According to r2SCAN+D3(BJ), rhombohedral CdCl2 (R-3m, rhombohedral) ((0001) in-plane biaxial strain of -0.75%) has a V/N of 24.5 Å^3/atom. When unstrained CdCl2 (R-3m) is measured, the volume is 24.94 Å³/atom (diffraction). According to DFT (PBEsol), rhombohedral Be3PbS2Se2 (R3m, rhombohedral) has a V/N of 18.9 Å^3/atom. According to DFT (PBEsol), cubic CdZnGa4O8 (F-43m, cubic) (+3% strain applied along the [001] axis) has a V/N of 11.0 Å^3/atom. At the DFT (r2SCAN) level, face-centered tetragonal In shows a V/N of 26.7 Å^3/atom. As measured, In (I4/mmm) has a volume of 26.02 Å³/atom (diffraction).